First-principles data

MACE-MPA-0 (machine-learned potential) gives Ge7Si5 (P3m1, no. 156) an incompressibility of 79 GPa.

DFT-LDA gives MoTiS4 (Cm, no. 8) (remark: without LO-TO splitting) an ω_max(Γ) of 413 cm-1.

DFT (PBEsol) predicts that the (010) surface of Hf3ZrN4 (C2/m) (8.0 Å film) has a surface energy of 3.04 J/m^2.

PET-OMat-S (machine-learned potential) gives GaScY2N4 (C2/m, no. 12) an atomic volume of 12.9 Å³ per atom.

DFT-LDA predicts that Ni2GeSi (Pmc21) (remark: doubtful: it includes the strain energy of another functional's geometry) has a ΔH_f of -0.48 eV/atom.

DFT (PBE) predicts that SnTiSr2O6(1 0 0) surface (P4/mbm, no. 127) (11.3 Å film) has an electron affinity χ of 3.92 eV.

AM05 predicts that chi-Co3W has a net spin moment of 0.06 μ_B/atom.

MACE-MPA-0 (machine-learned potential) predicts that CoFe2Mn (Imma, no. 74) has an atomic volume of 11.6 Å³ per atom.

non-SCC DFTB (tight binding) predicts that silica (SiO2) (I-4, no. 82) (remark: doubtful) has an atomic volume of 14.9 Å³ per atom. Measurements on SiO2 (P3221) find a volume of 12.56 Å³/atom (diffraction).

DFT-LDA gives polar orthorhombic zirconia(1 0 0) surface (10.4 Å film) a surface energy of 1.68 J/m^2. In the lab, ZrO2 (phase not stated) shows a mean surface energy of 0.6 J/m².

PET-MAD-S 1.6 (machine-learned potential) gives CdAg(11-20) surface (P-6m2, no. 187) (10.5 Å film) a surface energy of 0.84 J/m^2.

RPBE gives neutral vanadium on the Zr site in MgCu2-type V2Zr (24-atom cell, V-rich) (remark: doubtful: it includes the strain energy of another functional's geometry) an E_form of 0.36 eV.